Calculated properties

- TaW, (010) film, about 9 Å thick ({110} on the underlying cubic axes), with Mo for the outermost Ta: DFT (PBE) mean density of states in a window of roughly ±0.2 eV centred on EF 0.706 states/eV per atom
- lithium chloride, thin film exposing the (110) face, ~7 Å thick, outermost Li replaced by Cu: DFT (PBE) ionization potential (IP) 5.32 eV
- Si2GeN4 (space group #11): DFT (PBEsol) volume per atom 11.1 Å³ per atom
- Ge2SiC (space group #31), (100) surface, film thickness 9.3 Å: DFT (PBEsol) γ_surf 1.40 J/m^2
- LaFeSi (space group #129), (100) surface, film thickness 6.1 Å: r2SCAN meta-GGA (remark: doubtful) γ_surf 1.40 J/m^2
- Ge3SiO8 (space group P2/m): HSE06 hybrid DFT calculated bandgap 4.08 eV
- fcc Ir (space group Fm-3m): DFT (PBEsol) volume per atom 14.1 Å³ per atom [expt.: volume 14.15 Å³/atom (diffraction)]
- CV2 (space group P-3m1), neutral V vacancy, under +2.25% of biaxial strain in the (0001) plane, 27-atom cell, C-rich: DFT (PBE) (remark: doubtful: it includes the strain energy of another functional's geometry) E_f 3.66 eV